DFT (PBE) run on monoclinic CuF2 (P21/c) finished: unit-cell edge length a = 3.448 Å, b-axis lattice constant = 4.614 Å, unit-cell edge length c = 5.363 Å, ∠(a, c) = 119.31 degrees [observed: a = 3.302, b = 4.56, c = 5.352 Å (295 K, powder X-ray diffraction, on the paper's own axes)]
r2SCAN+rVV10 run on α-trimagnesium diantimonide finished: unit-cell edge length a = 4.554 Å, unit-cell edge length c = 7.216 Å [observed: a = 4.54, c = 7.23 Å (trigonal)]
revPBE run on dhcp La (P63/mmc) finished: volume per atom = 38.5 Å³ per atom [observed: volume = 37.42 Å³/atom (diffraction)]
MS2 run on hexagonal Na3Sb (P63/mmc) finished: unit-cell edge length a = 5.320 Å, unit-cell edge length c = 9.462 Å [observed: a = 5.366 Å]
vdW-DF3-opt2 run on lithium iron(II) phosphate (LiFePO₄) (Pnma) (remark: in its own antiferromagnetic order) finished: net spin moment = 0.00 μB/atom [observed: saturation moment per atom = 0.6286 μB (orthorhombic olivine, single crystal, in a saturating field, 5 K, pulsed-field magnetization)]
r2SCAN meta-GGA run on Eu (Im-3m) finished: volume per atom = 43.3 Å³ per atom
DFT (PBEsol) run on CdCl2-type nickelous chloride finished: volume per atom = 20.2 Å³ per atom [observed: volume = 20.31 Å³/atom (diffraction)]
SCAN run on MnGeP2 (I-42d) finished: volume per atom = 20.4 Å³ per atom
rVV10 run on theta-copper dialuminide finished: enthalpy of formation = -0.14 eV atom⁻¹ [observed: formation enthalpy = -40.2 kJ/mol (θ)]
r2SCAN+rVV10 run on B2 caesium auride finished: cohesive energy = 2.61 eV atom⁻¹
BLYP run on Ir1 Sn2 (Fm3̄m) finished: unit-cell edge length a = 6.576 Å [observed: a = 6.34 Å (cF12)]
PBE+D3 run on O5 S2 Sm2 Ti2 (I4/mmm) finished: volume per atom = 15.2 Å³ per atom [observed: volume = 15.22 Å³/atom (diffraction)]
vdW-DF-cx run on Ni2In-type MnPtGa finished: volume per atom = 14.5 Å³ per atom [observed: volume = 15.08 Å³/atom (diffraction)]
rev-vdW-DF2 run on Ca2CuO3 (Immm) finished: enthalpy of formation = -2.37 eV atom⁻¹
r2SCAN0, Reuss's bound, as under hydrostatic pressure run on Cs2 O12 Te1 W3 (P6₃) finished: B_0 = 47 GPa
PBEsol, at 300 K with vibrations, on the crystal relaxed again in that run on hcp yttrium finished: volume per atom = 31.5 Å³ per atom [observed: volume = 33.01 Å³/atom (diffraction)]